Relaxed structures from a DFT study of Hf on Mg's site in MgAl2O4 (Fd-3m)

They can include metastable forms and reference structures, such as a clean host or a free molecule. Learned potentials proposed many of the starting structures, and made any amorphous part.

A periodic cell (Al24HfMg11O48, charge -2, atomic moments summing to 1.3 μB), relaxed in r2SCAN with forces of up to 0.45 eV/Å left:
84
Lattice="-8.0847 -4.0424 4.0424 -4.0424 4.0424 8.0847 -4.0424 8.0847 -4.0424" pbc="T T T"
Al -4.04 6.049 -2.024
O -5.973 6.129 -1.896
O -10.021 3.846 -0.224
O -4.131 6.173 -0.106
O -5.944 7.97 -0.103
Al -2.072 1.969 -0.02
Al -8.087 4.061 -0.002
Al -6.032 6.059 -0.008
O -3.975 1.871 0.104
O -6.145 4.152 0.107
O -7.893 5.968 0.13
Mg -7.083 0.996 1.031
Mg -7.07 9.115 0.966
Hf -10.943 5.29 1.18
O -4.012 0.042 1.938
O -10.208 1.845 1.914
O -2.229 1.86 1.9
O -7.908 4.185 1.909
O -6.112 5.964 1.916
Al -2.082 -0.04 2.025
Al -4.081 1.973 2.018
Al -6.036 4.043 1.995
O -8.186 -0.155 2.13
O -5.963 2.143 2.106
O -12.346 3.846 2.101
O -4.148 3.914 2.092
Al -7.972 6.113 2.053
O -8.138 8.039 2.157
O -9.801 6.32 2.321
Mg -9.177 3.125 2.946
Mg -5.034 7.083 3.042
Mg -5.189 -1.126 3.136
O -8.338 -2.066 3.784
O -9.993 -0.156 3.936
O -4.174 2.13 3.906
O -5.94 3.948 3.899
Al -6.098 2.073 4.022
Al -4.015 4.009 3.99
Al -12.125 4.061 4.035
O -8.129 6.218 3.994
O -9.965 8.04 3.984
Al -8.071 -0.035 4.051
O -8.014 1.98 4.108
Al -8.06 8.106 4.062
O -6.173 0.231 4.154
O -10.214 4.186 4.214
O -11.993 5.968 4.229
Al -10.07 6.114 4.15
O -6.152 8.192 4.153
O -7.965 9.988 4.157
Mg -11.092 0.996 5.039
Mg -7.079 5.01 5.044
Mg -11.157 9.115 5.053
O -7.968 0.23 5.949
O -3.929 4.102 5.876
O -6.169 2.002 5.954
Al -8.1 2.072 6.025
O -12.015 4.152 5.977
O -10.206 5.964 6.01
O -7.969 8.191 5.971
Al -6.036 0.114 6.086
Al -10.127 4.043 6.087
O -14.019 6.129 6.149
Al -12.131 6.058 6.091
O -6.005 6.167 6.117
Al -6.057 8.055 6.065
O -10.017 2.143 6.159
O -8.224 3.947 6.183
O -12.226 7.97 6.179
Mg -8.987 -1.126 6.934
Mg -5.018 3.072 7.105
Mg -9.081 7.082 7.088
O -8.216 2.13 7.949
Al -10.104 1.973 8.042
O -10.03 3.913 7.974
O -12.229 6.173 7.991
O -10.184 0.041 8.111
O -12.018 1.871 8.147
Al -8.132 4.008 8.108
Al -14.146 6.049 8.083
O -6.246 4.101 8.194
O -10.222 1.86 9.893
Al -10.098 -0.04 10.041
Al -12.142 1.969 10.051

A periodic cell (Al24HfMg11O48, charge -1, atomic moments summing to 0.6 μB), relaxed in r2SCAN with forces of up to 0.21 eV/Å left:
84
Lattice="-8.0847 -4.0424 4.0424 -4.0424 4.0424 8.0847 -4.0424 8.0847 -4.0424" pbc="T T T"
Al -4.045 6.051 -2.036
O -5.978 6.126 -1.904
O -10.017 3.834 -0.173
O -4.132 6.176 -0.116
O -5.936 7.982 -0.116
Al -2.067 1.994 -0.009
Al -8.066 4.053 -0.001
Al -6.027 6.068 -0.017
O -3.965 1.886 0.106
O -6.146 4.151 0.111
O -7.887 5.975 0.122
Mg -7.07 1.001 1.023
Mg -7.055 9.116 0.967
Hf -10.901 5.277 1.123
O -3.989 0.062 1.928
O -10.209 1.851 1.907
O -2.208 1.876 1.903
O -7.926 4.19 1.905
O -6.111 5.965 1.914
Al -2.06 -0.035 2.014
Al -4.07 1.99 2.023
Al -6.038 4.049 2.003
Al -7.971 6.119 2.039
O -8.183 -0.138 2.129
O -5.962 2.147 2.114
O -12.334 3.844 2.068
O -4.15 3.923 2.108
O -8.137 8.039 2.145
O -9.83 6.349 2.269
Mg -9.179 3.121 2.953
Mg -5.025 7.083 3.036
Mg -5.15 -1.099 3.111
O -8.31 -1.969 3.865
O -10.008 -0.124 3.929
O -4.169 2.135 3.92
O -5.947 3.947 3.912
Al -8.094 0.023 4.03
Al -6.089 2.067 4.02
Al -4.024 4.019 4.009
Al -12.114 4.064 4.006
O -8.146 6.21 3.967
O -9.971 8.036 3.965
O -6.177 0.216 4.149
O -8.016 1.969 4.117
Al -10.078 6.106 4.124
Al -8.065 8.102 4.055
O -7.967 9.979 4.146
O -10.209 4.183 4.214
O -11.996 5.974 4.217
O -6.151 8.184 4.151
Mg -11.11 1.007 5.044
Mg -7.079 5.028 5.049
Mg -11.151 9.105 5.055
O -7.959 0.173 5.93
O -3.926 4.128 5.918
O -6.179 1.991 5.953
Al -8.103 2.057 6.035
O -12.012 4.153 5.965
O -10.206 5.97 5.996
O -7.97 8.187 5.959
Al -6.024 0.127 6.08
Al -10.121 4.045 6.081
Al -12.126 6.054 6.087
O -5.983 6.168 6.138
Al -6.064 8.065 6.065
O -10.01 2.131 6.166
O -8.217 3.944 6.177
O -14.017 6.14 6.151
O -12.233 7.977 6.187
Mg -9.019 -1.104 6.974
Mg -5.028 3.06 7.105
Mg -9.082 7.084 7.083
O -8.207 2.12 7.947
O -10.019 3.916 7.973
O -12.219 6.167 7.985
O -10.193 0.052 8.138
Al -10.103 1.985 8.053
Al -8.119 4.016 8.096
Al -14.141 6.033 8.081
O -12.018 1.878 8.165
O -6.231 4.122 8.187
O -10.217 1.874 9.91
Al -10.096 -0.034 10.059
Al -12.136 1.993 10.072

A periodic cell (Al24HfMg11O48, charge -1, atomic moments summing to 1.8 μB), relaxed in r2SCAN with forces of up to 0.43 eV/Å left:
84
Lattice="-8.0847 -4.0424 4.0424 -4.0424 4.0424 8.0847 -4.0424 8.0847 -4.0424" pbc="T T T"
Al -4.04 6.045 -2.025
O -5.975 6.137 -1.895
O -10.013 3.842 -0.221
O -4.131 6.175 -0.106
O -5.943 7.975 -0.106
Al -2.057 1.991 -0.011
Al -8.08 4.057 -0.002
Al -6.034 6.063 -0.006
O -3.966 1.882 0.103
O -6.148 4.156 0.107
O -7.907 5.969 0.133
Mg -7.075 1.003 1.015
Mg -7.062 9.117 0.969
Hf -10.933 5.245 1.182
O -3.997 0.051 1.933
O -10.212 1.842 1.909
O -2.215 1.874 1.905
O -7.907 4.193 1.91
O -6.115 5.971 1.915
Al -2.072 -0.03 2.022
Al -4.073 1.983 2.016
Al -6.037 4.047 2.001
O -8.187 -0.131 2.116
O -5.962 2.139 2.11
O -12.34 3.844 2.106
O -4.149 3.916 2.102
Al -7.978 6.118 2.05
O -8.141 8.044 2.148
O -9.829 6.354 2.292
Mg -9.18 3.127 2.938
Mg -5.031 7.086 3.039
Mg -5.163 -1.109 3.115
O -8.3 -1.961 3.82
O -10.002 -0.133 3.932
O -4.173 2.127 3.913
O -5.943 3.947 3.906
Al -8.091 0.011 4.026
Al -6.091 2.063 4.018
Al -4.022 4.017 4.004
Al -12.119 4.057 4.038
O -8.142 6.211 3.977
O -9.97 8.044 3.978
O -8.012 1.971 4.107
Al -10.069 6.116 4.141
Al -8.064 8.107 4.055
O -6.159 8.187 4.147
O -6.184 0.196 4.161
O -10.208 4.191 4.212
O -11.985 5.968 4.21
O -7.967 9.99 4.153
Mg -11.102 1.001 5.045
Mg -7.073 5.024 5.047
Mg -11.15 9.117 5.057
O -7.957 0.193 5.933
O -6.172 1.99 5.947
O -3.928 4.123 5.899
Al -8.099 2.061 6.028
O -12.012 4.156 5.97
O -10.205 5.97 6.002
O -7.971 8.188 5.96
Al -6.027 0.124 6.091
Al -10.118 4.047 6.083
O -14.014 6.136 6.145
Al -12.126 6.063 6.084
O -5.986 6.168 6.135
Al -6.059 8.06 6.059
O -10.007 2.138 6.158
O -8.214 3.946 6.177
O -12.224 7.974 6.176
Mg -9.006 -1.108 6.958
Mg -5.023 3.064 7.095
Mg -9.08 7.086 7.087
O -8.206 2.127 7.944
Al -10.101 1.983 8.047
O -10.017 3.916 7.971
O -12.226 6.176 7.986
O -10.187 0.051 8.122
Al -8.114 4.017 8.098
Al -14.144 6.044 8.08
O -12.015 1.881 8.155
O -6.22 4.121 8.191
O -10.216 1.875 9.904
Al -10.096 -0.03 10.047
Al -12.131 1.992 10.063

A periodic cell (Al24HfMg11O48, charge -1, atomic moments summing to 0.5 μB), relaxed in r2SCAN with forces of up to 0.12 eV/Å left:
84
Lattice="-8.0847 -4.0424 4.0424 -4.0424 4.0424 8.0847 -4.0424 8.0847 -4.0424" pbc="T T T"
Al -4.022 6.043 -2.045
O -5.956 6.152 -1.925
O -9.88 3.856 -0.163
O -4.135 6.2 -0.148
O -5.946 7.965 -0.115
Al -8.01 4.03 -0.039
Al -6.05 6.074 -0.027
O -3.976 1.938 0.139
Al -2.056 2.059 0.13
O -6.142 4.169 0.094
O -7.95 5.963 0.085
Hf -11.137 5.134 0.816
Mg -7.065 9.158 0.947
Mg -7.067 0.965 1.054
O -4.067 0.067 1.936
O -10.162 1.916 1.898
O -7.962 4.191 1.881
O -6.138 5.983 1.885
Al -2.141 -0.022 2.047
Al -4.133 1.994 2.046
Al -6.057 4.073 2.015
Al -8.026 6.118 1.992
Al -10.027 -0.02 2.077
O -2.333 1.841 2.059
O -6.006 2.175 2.136
O -12.287 3.907 2.075
O -4.172 3.956 2.088
O -9.922 6.292 2.091
O -8.114 8.032 2.138
O -8.12 -0.146 2.27
Mg -9.053 3.054 3.019
Mg -4.987 7.069 3.021
Mg -5.22 -1.071 3.079
O -10.031 -0.021 3.942
O -4.195 2.152 3.904
O -5.94 4.006 3.906
O -8.146 6.193 3.912
Al -3.98 4.05 3.957
Al -12.117 4.064 4.006
Al -10.068 6.103 4.016
O -9.92 8.012 3.951
Al -8.019 8.098 4.043
Al -6.047 2.114 4.079
O -10.197 4.19 4.089
O -11.982 5.967 4.083
O -7.905 9.995 4.142
Al -8.065 0.084 4.179
O -6.141 0.238 4.231
O -7.944 2 4.189
O -6.093 8.163 4.183
O -8.489 -1.567 4.922
Mg -11.135 9.133 4.988
Mg -11.127 1.066 5.06
Mg -6.993 5.122 5.086
O -3.791 4.011 5.764
O -11.985 4.156 5.903
O -10.185 5.972 5.908
O -7.923 8.184 5.947
O -6.071 2.091 5.992
Al -10.079 4.075 6.028
Al -12.078 6.052 6.021
Al -5.985 0.173 6.107
O -7.847 0.36 6.113
O -9.963 2.196 6.119
Al -7.998 2.16 6.09
O -13.957 6.129 6.137
O -12.159 7.937 6.129
O -8.185 4.033 6.161
O -5.865 6.157 6.307
Mg -9.017 -1.04 6.849
Mg -4.928 3.237 7.136
Mg -9.081 7.087 7.056
O -8.162 2.228 7.943
O -10.016 3.965 7.932
O -10.13 0.073 8.021
Al -10.061 2.01 7.994
O -12.164 6.141 7.956
Al -8.128 4.082 8.11
Al -14.073 6.016 8.064
O -11.959 1.905 8.173
O -6.249 4.178 8.262
O -10.025 1.818 9.801
Al -10.01 -0.053 9.948
Al -11.93 1.875 10.237

A periodic cell (Al24HfMg11O48, charge -1, atomic moments summing to 0.7 μB), relaxed in r2SCAN with forces of up to 0.14 eV/Å left:
84
Lattice="-8.0847 -4.0424 4.0424 -4.0424 4.0424 8.0847 -4.0424 8.0847 -4.0424" pbc="T T T"
Al -4.026 6.085 -2.02
O -5.966 6.168 -1.891
Al -2.091 1.927 -0.057
O -9.993 3.909 -0.143
O -4.141 6.195 -0.107
O -5.961 8 -0.117
Al -8.096 4.078 -0.017
Al -6.06 6.089 -0.01
O -3.99 1.903 0.091
O -6.187 4.182 0.095
O -7.973 5.995 0.113
Hf -11.185 5.441 0.927
Mg -7.107 1.002 1.038
Mg -7.089 9.16 0.97
O -10.174 1.907 1.939
O -2.179 1.871 1.87
O -7.986 4.208 1.905
O -6.159 5.986 1.896
Al -10.065 -0.006 2.047
Al -2.098 -0.023 2.019
O -4.043 0.115 1.951
Al -4.083 2.013 1.989
O -4.16 3.946 2.046
Al -6.071 4.064 1.987
Al -8.032 6.135 2.033
O -5.988 2.17 2.107
O -12.254 3.91 2.116
O -8.16 -0.199 2.162
O -9.905 6.319 2.205
O -8.121 8.051 2.177
Mg -9.076 3.06 3.036
Mg -5.047 7.111 3.01
Mg -5.168 -1.018 3.069
O -8.522 -2.825 3.59
O -4.125 2.174 3.844
O -5.945 3.981 3.874
Al -3.991 4.036 3.922
O -8.166 6.222 3.946
O -9.948 -0.199 3.951
Al -12.129 4.078 4.016
O -9.936 8.049 3.99
Al -6.027 2.113 4.059
O -10.207 4.207 4.125
O -11.999 5.995 4.142
Al -10.08 6.134 4.08
Al -8.039 8.134 4.073
Al -7.956 -0.023 4.155
O -5.998 0.297 4.24
O -7.944 1.943 4.167
O -6.132 8.232 4.164
O -7.945 10.037 4.167
Mg -11.073 1.003 5.003
Mg -7.094 5.038 5.019
Mg -11.143 9.159 5.021
O -3.859 4.023 5.726
O -12.017 4.182 5.925
O -6.113 2.094 5.998
Al -10.126 4.064 6.041
O -10.215 5.986 5.953
O -7.948 8.231 5.979
Al -5.98 0.195 6.131
O -7.87 0.297 6.113
Al -8.053 2.113 6.084
O -10.004 2.169 6.124
Al -12.12 6.089 6.052
O -14.002 6.168 6.149
O -6.028 6.205 6.083
O -8.238 3.98 6.165
O -12.228 8 6.152
Mg -9.038 -1.022 6.939
Mg -4.964 3.257 7.146
Mg -9.102 7.111 7.065
Al -10.123 2.013 8.029
O -8.268 2.173 7.986
O -10.065 3.946 7.951
O -12.218 6.195 7.971
O -10.157 0.114 8.067
O -12.021 1.903 8.122
Al -8.188 4.035 8.12
Al -14.131 6.085 8.086
O -6.383 4.023 8.251
O -10.241 1.87 9.936
Al -10.091 -0.024 10.01
Al -12.169 1.926 10.02

A periodic cell (Al24HfMg11O48, charge -1, atomic moments summing to 1.8 μB), relaxed in r2SCAN with forces of up to 0.11 eV/Å left:
84
Lattice="-8.0847 -4.0424 4.0424 -4.0424 4.0424 8.0847 -4.0424 8.0847 -4.0424" pbc="T T T"
Al -4.004 6.081 -2.036
O -5.924 6.177 -1.926
O -9.861 3.838 -0.234
Al -8.001 4.035 -0.052
O -4.135 6.191 -0.122
O -5.947 7.969 -0.097
Al -6.037 6.08 -0.014
O -3.977 1.941 0.141
Al -2.083 2.072 0.108
O -6.135 4.163 0.096
O -7.92 5.956 0.085
Hf -11.134 5.126 0.641
Mg -7.059 0.985 1.047
Mg -7.078 9.129 0.963
O -10.153 1.93 1.882
O -7.967 4.177 1.875
O -6.148 5.969 1.898
O -4.042 0.079 1.957
O -2.296 1.871 2.035
Al -6.06 4.069 2.016
Al -8.062 6.092 2.001
Al -10.051 0.005 2.064
Al -2.082 0 2.056
Al -4.117 1.994 2.055
O -5.994 2.172 2.146
O -4.167 3.951 2.101
O -8.14 8 2.134
O -8.121 -0.157 2.24
O -12.232 3.95 2.168
O -9.961 6.232 2.178
Mg -9.073 3.073 3.023
Mg -5.011 7.079 3.001
Mg -5.198 -1.071 3.114
O -10.053 0.011 3.917
O -4.181 2.157 3.921
O -5.937 3.999 3.916
O -8.136 6.189 3.936
Al -3.986 4.04 3.963
Al -12.103 4.067 4.023
Al -10.071 6.09 4.032
O -9.926 8.012 3.961
Al -8.033 8.088 4.05
Al -6.045 2.11 4.093
O -10.184 4.178 4.142
O -11.984 5.971 4.121
O -7.902 9.969 4.141
Al -8.08 0.116 4.153
O -6.153 0.248 4.227
O -7.951 2.009 4.188
O -6.093 8.163 4.181
O -8.482 -1.571 4.7
Mg -11.101 9.142 5.008
Mg -11.126 1.069 5.077
Mg -7.005 5.104 5.092
O -3.816 4.067 5.79
O -11.981 4.156 5.923
O -10.179 5.971 5.93
O -6.084 2.068 6.006
Al -10.073 4.074 6.047
Al -12.075 6.055 6.024
O -7.919 8.192 5.953
Al -6.006 0.115 6.109
O -7.877 0.324 6.085
Al -8 2.144 6.102
O -9.957 2.187 6.142
O -13.967 6.124 6.122
O -12.153 7.949 6.115
O -8.176 4.017 6.188
O -5.851 6.158 6.284
Mg -8.993 -1.061 6.865
Mg -9.074 7.096 7.056
Mg -4.929 3.217 7.17
O -12.165 6.141 7.947
O -10.137 0.078 8.037
Al -10.05 2.011 8.004
O -8.165 2.206 7.966
O -10.007 3.955 7.953
Al -14.078 6.011 8.046
Al -8.119 4.073 8.131
O -11.973 1.916 8.152
O -6.255 4.187 8.264
O -10.085 1.841 9.831
Al -10.009 -0.056 9.938
Al -12.004 1.948 10.07

A periodic cell (Al24HfMg11O48, charge -2, atomic moments summing to 1.2 μB), relaxed in r2SCAN with forces of up to 0.20 eV/Å left:
84
Lattice="-8.0847 -4.0424 4.0424 -4.0424 4.0424 8.0847 -4.0424 8.0847 -4.0424" pbc="T T T"
Al -4.016 6.087 -2.039
O -5.945 6.167 -1.915
O -9.866 3.846 -0.218
O -4.139 6.184 -0.116
O -5.957 7.961 -0.083
Al -8.014 4.039 -0.048
Al -6.044 6.079 -0.008
O -3.978 1.935 0.143
Al -2.042 2.048 0.105
O -6.141 4.164 0.096
O -7.929 5.959 0.09
Hf -11.179 5.167 0.62
Mg -7.06 0.982 1.041
Mg -7.083 9.152 0.958
O -10.171 1.937 1.885
O -7.964 4.182 1.88
O -6.148 5.973 1.903
O -4.076 0.06 1.951
Al -4.131 1.979 2.045
Al -6.062 4.071 2.015
Al -8.066 6.104 2
Al -10.045 0.001 2.064
Al -2.106 -0.011 2.065
O -2.333 1.836 2.065
O -6.003 2.178 2.134
O -4.172 3.953 2.087
O -8.131 8.019 2.14
O -8.15 -0.091 2.228
O -12.264 3.931 2.17
O -9.943 6.261 2.175
Mg -9.072 3.064 3.015
Mg -4.999 7.068 3.026
Mg -5.245 -1.095 3.107
O -10.038 -0.007 3.921
O -4.195 2.146 3.896
O -5.937 4.003 3.906
Al -3.97 4.034 3.946
O -8.137 6.198 3.934
Al -12.11 4.065 4.017
Al -10.072 6.096 4.022
O -9.921 8.023 3.972
Al -6.044 2.117 4.09
O -10.186 4.179 4.131
O -11.982 5.966 4.121
Al -8.031 8.101 4.052
O -7.909 9.984 4.137
Al -8.056 0.074 4.15
O -6.136 0.263 4.237
O -7.946 2.009 4.188
O -6.101 8.176 4.172
O -8.516 -1.537 4.919
Mg -11.123 9.15 5.001
Mg -11.115 1.056 5.068
Mg -7.005 5.11 5.081
O -3.771 3.977 5.734
O -11.979 4.149 5.923
O -10.175 5.968 5.926
O -6.065 2.1 6
Al -10.071 4.071 6.037
Al -12.069 6.048 6.027
O -7.93 8.21 5.953
Al -5.996 0.138 6.116
O -7.841 0.359 6.115
O -9.957 2.19 6.126
Al -7.983 2.156 6.09
O -13.949 6.115 6.123
O -12.14 7.931 6.117
O -8.181 4.026 6.172
O -5.918 6.188 6.27
Mg -8.985 -1.07 6.839
Mg -9.067 7.096 7.055
Mg -4.909 3.267 7.157
O -8.153 2.222 7.94
O -10.011 3.956 7.938
O -12.164 6.144 7.95
O -10.12 0.061 7.992
Al -10.044 1.996 7.987
Al -8.127 4.073 8.128
Al -14.084 6.026 8.051
O -11.955 1.9 8.169
O -6.273 4.17 8.274
O -9.991 1.797 9.776
Al -9.996 -0.066 9.919
Al -11.952 1.896 10.185

A periodic cell (Al52HfMg25O104, charge -2, atomic moments summing to 1.2 μB), relaxed in r2SCAN:
182
Lattice="12.1271 4.0424 0 4.0424 0 12.1271 0 -12.1271 4.0424" pbc="T T T"
Mg 9.072 1.033 0.991
O 1.903 -2.127 1.876
O 9.978 -2.119 1.895
O 4.139 0.1 1.885
O 12.226 0.116 1.903
Al 2.007 -4.035 2.004
Al 8.083 -2.026 2.008
Al 6.05 0.003 2.005
Al 12.107 2.042 1.993
O 3.921 -4.149 2.104
O 6.17 -1.908 2.116
O 7.965 -0.108 2.115
O 10.187 2.122 2.131
Mg 7.064 -5.053 3.019
Mg 2.996 -0.991 2.999
Mg 11.105 -1.013 3.019
O 6.12 -8.187 3.926
O 3.93 -5.917 3.912
O 2.128 -4.111 3.905
O 10.125 -4.063 3.91
O 7.96 -1.899 3.924
O 6.165 -0.105 3.911
O 12.008 2.124 3.916
Al 4.038 -4.028 4.007
Al 6.052 -2.015 4.017
Al 8.083 0.004 4.022
Al 10.107 2.012 4.03
O 4.163 -10.23 4.132
Al 8.013 -8.072 4.071
Al 2.015 -6.005 4.064
Al 10.046 -6.044 4.134
Al 12.111 -3.987 4.133
O 5.941 -3.92 4.125
O 4.136 -2.116 4.112
O 1.894 0.115 4.146
O 9.993 0.111 4.143
O 8.184 1.908 4.133
O 9.858 -7.978 4.222
O 1.923 -7.844 4.224
O 8.118 -6.158 4.193
O 12.228 -2.059 4.192
Hf 0.893 -11.003 4.646
O 11.648 -5.585 4.933
Mg 5.007 -7.061 5.04
Mg 5.048 1.005 5.035
Mg 13.126 1.024 5.036
Mg 9.068 -2.999 5.082
O 5.924 -10.228 5.949
O 4.137 -3.912 5.913
O 5.938 -2.125 5.91
O 8.197 0.118 5.921
O 9.996 1.921 5.933
Al 4.01 -10.098 6.048
O 8.055 -8.014 5.975
O 1.96 -6.036 5.975
Al 4.013 -2.021 6.017
Al 10.013 -8.091 6.101
Al 2.028 -7.999 6.109
O 9.761 -6.244 6.141
Al 7.974 -6.093 6.101
Al 6.035 -4.023 6.055
O 12.313 -3.7 6.143
Al 12.166 -1.915 6.109
O 3.91 -0.113 6.121
Al 10.095 0.024 6.069
O 2.129 -9.947 6.222
O 3.935 -8.173 6.195
O 11.961 -8.197 6.213
O 6.098 -5.929 6.186
O 7.925 -4.137 6.177
O 2.102 -1.9 6.152
O 10.213 -1.866 6.186
O 12.005 -0.042 6.199
Mg 11.157 -5.092 6.895
Mg 7.127 -1.068 7.002
Mg 6.998 -9.12 7.107
Mg 3.054 -4.972 7.116
O 3.911 -1.952 7.887
O 3.936 -9.993 7.978
O 2.156 -8.167 8.018
O 10.18 -8.23 8.004
O 7.877 -5.936 8.014
O 6.128 -4.119 7.971
O 12.016 -1.816 8.028
O 10.194 -0.072 7.983
Al 4.075 -0.027 7.999
O 6.001 0.061 8.026
Al 2.004 -10.093 8.081
Al 4.031 -8.081 8.104
Al 12.105 -8.073 8.07
Al 6.008 -6.027 8.107
Al 8.085 -4.051 8.067
Al 10.124 -2.022 8.074
Al 12.104 0.06 8.117
Al 14.148 2.056 8.098
O 5.92 -7.949 8.207
O 4.121 -6.151 8.22
O 12.218 -6.161 8.191
O 10.02 -3.955 8.151
O 8.221 -2.154 8.174
O 14.025 0.16 8.224
O 12.229 1.957 8.213
Mg 9.081 -7.041 9.054
Mg 5.007 -2.992 9.093
Mg 13.117 -3.015 9.081
Mg 9.053 1.053 9.083
O 4.267 -0.111 9.784
O 4.137 -7.969 10.015
O 12.22 -7.972 9.986
O 5.916 -6.153 10.011
O 14.032 -6.174 9.994
O 8.221 -3.961 9.975
O 10.025 -2.162 9.98
Al 6.133 -0.071 9.954
O 12.232 0.163 10.02
O 14.049 1.979 10.029
Al 8.092 -10.079 10.064
Al 6.052 -8.059 10.102
Al 14.125 -8.084 10.088
Al 4.011 -6.058 10.121
Al 12.122 -6.065 10.091
Al 10.127 -4.067 10.066
Al 8.124 -2.062 10.091
Al 14.14 0.05 10.127
Al 12.129 2.07 10.125
O 6.173 -9.975 10.158
O 7.961 -8.159 10.184
O 10.215 -5.966 10.209
O 12.026 -4.16 10.214
O 3.913 -4.145 10.218
O 6.239 -1.981 10.169
O 14.233 -1.894 10.223
O 8.042 -0.179 10.171
O 10.199 2.143 10.204
Mg 3.036 -9.117 11.137
Mg 11.098 -9.081 11.113
Mg 7.076 -5.055 11.099
Mg 11.121 -1.009 11.093
Mg 15.23 3.221 11.18
O 8.014 -9.974 11.923
O 6.263 -0.208 11.921
Al 6.09 -10.14 12.038
O 6.162 -8.194 11.991
O 14.257 -8.18 11.991
O 3.916 -5.954 12.027
O 12.018 -5.969 12.017
O 10.218 -4.168 12
O 8.011 -1.956 11.997
O 14.24 -0.105 12.023
O 11.969 2.139 12.02
Al 8.062 -8.086 12.12
Al 10.098 -6.069 12.122
Al 12.129 -4.055 12.125
Al 4.024 -4.039 12.126
Al 6.077 -2.069 12.083
Al 14.134 -2.023 12.129
Al 8.122 -0.026 12.088
O 4.179 -10.243 12.232
O 9.973 -7.97 12.238
O 8.18 -6.174 12.229
O 5.949 -3.952 12.223
O 14.04 -3.943 12.246
O 4.151 -2.158 12.211
O 12.225 -2.137 12.22
O 10.005 0.099 12.224
Mg 9.113 -3.053 13.13
Mg 5.036 -7.099 13.156
Mg 13.157 -7.069 13.167
O 6.174 -10.334 13.824
O 8.137 -7.99 14.045
O 9.967 -6.173 14.032
O 12.213 -3.929 14.019
Al 8.052 -6.077 14.142
Al 4.169 -10.234 14.23
Al 10.057 -8.086 14.151
Al 14.16 -4.059 14.176
O 3.929 -8.178 14.335
O 11.979 -8.165 14.269
O 14.239 -5.953 14.335
O 6.15 -5.935 14.254
Mg 6.888 -9.168 15.214
Al 10.078 -10.099 16.157
